{"formula": "KCu3S2", "sg": "C2/m", "xc": "r2SCAN-L", "atomic volume [Å3/atom]": 17.9, "experiment": "volume = 18.23 Å³/atom (diffraction)"}
{"formula": "Lu", "sg": "P63/mmc", "xc": "B3LYP", "atomic volume [Å3/atom]": 30.6, "experiment": "volume = 29.69 Å³/atom (diffraction)"}
{"formula": "brucite MDH", "sg": "P-3m1", "xc": "r²SCAN", "remark": "of the electrons alone, at long wavelengths", "optical refractive index": 1.58, "optical anisotropy Δn": 0.00400, "experiment": "refractive index = 1.581 (brucite, at 589 nm), size of the birefringence = 0.021 (brucite, optically positive)"}
{"formula": "Ba3MgNb2O9 (barium magnesium niobium oxide)", "sg": "P-3m1", "xc": "revPBE", "remark": "of the electrons alone, at long wavelengths", "optical refractive index": 2.19, "optical anisotropy Δn": 0.0446}
{"formula": "Na2In2GeS6", "sg": "Cc", "xc": "rVV10", "unit cell dimension a [Å]": 12.326, "cell length b [Å]": 7.782, "lattice constant c [Å]": 12.463, "β angle [°]": 109.51, "experiment": "a = 12.165, b = 7.821, c = 12.236 Å (single crystal, 293 K, single-crystal X-ray diffraction, on the paper's own axes)"}
{"formula": "spinel magnesium chromite", "xc": "BLYP", "unit cell dimension a [Å]": 8.460, "experiment": "a = 8.333 Å (picrochromite, spinel, 299 K, X-ray diffraction)"}
{"formula": "CoGa3", "sg": "P42/mnm", "xc": "RPBE", "net spin moment [μB/atom]": 0.00}
{"formula": "orthorhombic bismuth orthotantalate", "xc": "HSEsol", "formation energy per atom [eV/atom]": -2.33}
{"formula": "rock-salt CsF", "sg": "Fm-3m", "xc": "HSE", "stiffness matrix element C33 [GPa]": 40.4, "stiffness matrix element C44 [GPa]": 8.1, "stiffness matrix element C66 [GPa]": 8.1, "experiment": "C44 = 7.03 GPa (NaCl structure, single crystal, 298 K, adiabatic, ultrasonic)"}
{"formula": "SmPd2Al3", "sg": "P6/mmm", "xc": "revPBE", "unit cell dimension a [Å]": 5.478, "lattice constant c [Å]": 4.254, "experiment": "a = 5.397, c = 4.199 Å (single crystal, 20 K, single-crystal neutron diffraction)"}
{"formula": "CuSe3Br", "sg": "Pmna", "xc": "PBE0, Reuss's bound, as under hydrostatic pressure", "bulk modulus K [GPa]": 13}
{"formula": "CdI2-type cobaltous bromide", "xc": "GGA-PBE", "electronic dielectric constant": 5.94}
{"formula": "monoclinic strontium monoaluminate", "xc": "GGA-PBE", "atomic volume [Å3/atom]": 14.1, "experiment": "volume = 13.71 Å³/atom (diffraction)"}
{"formula": "Nb (columbium)", "sg": "Im-3m", "xc": "RPBE", "atomic volume [Å3/atom]": 18.4, "experiment": "volume = 18.07 Å³/atom (diffraction)"}
{"formula": "CdCl2-type nickelous chloride", "xc": "rev-vdW-DF2", "remark": "in its own antiferromagnetic order", "net spin moment [μB/atom]": 0.00}
{"formula": "BiO(IO3)", "sg": "Pca21", "xc": "HSE", "calculated E_g^dir [eV]": 4.08}
{"formula": "zircon-type ZrSiO4", "xc": "r2SCAN, at 300 K with vibrations", "atomic volume [Å3/atom]": 11.0, "experiment": "volume = 10.95 Å³/atom (diffraction)"}
{"formula": "B1 barium monotelluride", "xc": "B3LYP", "calculated E_gap [eV]": 2.91}
{"formula": "L12 TaRh3", "xc": "HSE", "formation energy per atom [eV/atom]": -0.77}
{"formula": "rock-salt calcium monotelluride", "xc": "BLYP", "atomic volume [Å3/atom]": 34.3, "experiment": "volume = 31.93 Å³/atom (diffraction)"}
{"formula": "hexagonal close-packed technetium", "xc": "RPBE", "bulk modulus K [GPa]": 286, "experiment": "bulk modulus = 281 GPa (hcp, polycrystal, 298 K)"}
{"formula": "θ-Fe4Al13", "sg": "C2/m", "xc": "HSE", "net spin moment [μB/atom]": 0.00}
{"formula": "beta-HfB2O5", "xc": "r²SCAN", "stiffness matrix element C33 [GPa]": 462, "stiffness matrix element C44 [GPa]": 159, "stiffness matrix element C66 [GPa]": 134}
{"formula": "rock-salt strontium monoxide", "sg": "Fm-3m", "xc": "r²SCAN", "unit cell dimension a [Å]": 5.157, "experiment": "a = 5.14 Å (rock salt, 298 K)"}
{"formula": "Heusler Co2MnSi", "sg": "Fm-3m", "xc": "BLYP", "atomic volume [Å3/atom]": 11.6, "experiment": "volume = 11.09 Å³/atom (diffraction)"}
{"formula": "chalcopyrite zinc tin antimonide", "xc": "r2SCAN+D4", "formation energy per atom [eV/atom]": -0.09}
{"formula": "Ca10Ge16B6O51", "sg": "Pba2", "xc": "B3LYP", "calculated E_g^dir [eV]": 5.10}
{"formula": "rhombohedral dibismuth triselenide", "xc": "rev-vdW-DF2", "bulk modulus K [GPa]": 35, "experiment": "bulk modulus = 53 GPa (rhombohedral tetradymite, 300 K, high-pressure powder XRD)"}
{"formula": "wolframite-type manganese tungsten oxide", "xc": "r2SCANh", "formation energy per atom [eV/atom]": -2.32, "experiment": "formation enthalpy = -1305 kJ/mol (monoclinic, 298 K)"}
{"formula": "TbFeO3", "sg": "Pnma", "xc": "BLYP", "remark": "in its own antiferromagnetic order; 4f moments left out", "net spin moment [μB/atom]": 0.00}
{"formula": "(NH4)6Sb4(SO4)3F12", "sg": "P3", "xc": "HSE06, corrected for spin-orbit coupling", "remark": "it relaxed far from the starting structure", "formation energy per atom [eV/atom]": -1.27}
{"formula": "orthorhombic perovskite samarium ferrite", "xc": "r2SCAN+D4", "remark": "4f moments left out", "spin magnetic moment of Fe [Bohr magnetons]": 3.79, "experiment": "ordered moment = 3.692 μB (single crystal, for Fe, single-crystal neutron diffraction at 300 K)"}